Calculated properties

## ilmenite magnesium metastannate
r2SCAN results
computed bandgap: 3.54 eV
observed: MgSnO3 (phase not stated): optical gap = 3.38 eV (film, direct allowed, spray-deposited from 1:1 Mg:Sn solution, annealed at 500 C, Tauc plot)

## Mg7O6(OH)2 [P-3m1]
DD-RSH-CAM results
computed bandgap: 8.37 eV

## CaSc2Se4 [R-3m]
HSE06+D3 results
computed bandgap: 2.03 eV

## Mg3GaP3 [P21/c]
HSE06 results
computed bandgap: 2.44 eV

## K2ThH6 [P-62m]
r2SCAN results
computed bandgap: 3.94 eV

## PbCu2O2 [C2/c]
r2SCAN+rVV10 results
computed bandgap: 0.76 eV
observed: band gap = 1.7 eV (powder, optical measurement)

## IrInSn [Fddd]
r2SCAN results
computed bandgap: 0.00 eV

## LaTh3N5 [Cm]
HSE06 results
computed bandgap: 1.82 eV

## PbSbO2Br [I4mm]
HSE06 results
computed bandgap: 2.33 eV
observed: PbSbO2Br (alloy, I4/mmm): band gap = 2.67 eV (UV/Vis diffuse reflectance)

## CaSnS3 [R-3]
PBEsol results
computed bandgap: 1.72 eV
observed: CaSnS3 (orthorhombic, Pnma): band gap = 1.72 eV (film)

## KBrCl2 [Pnma]
DD-r2SCANH with spin-orbit coupling results
computed bandgap: 5.04 eV

## thortveitite-type In2Ge2O7 [C2/m]
r2SCAN results
computed bandgap: 2.75 eV
observed: band gap = 4.43 eV

## Ba3Sc2O5Se [P4/mmm]
an optimally tuned hybrid with spin-orbit coupling results
computed bandgap: 4.16 eV

## Cs2NaHoCl6 [Fm-3m]
HSE06 results
remark: 4f levels left out
computed bandgap: 6.64 eV

## YGaF6 [R-3]
HSE06 results
computed bandgap: 9.31 eV

## TlBO3 [Pnma]
HSE06 results
computed bandgap: 1.33 eV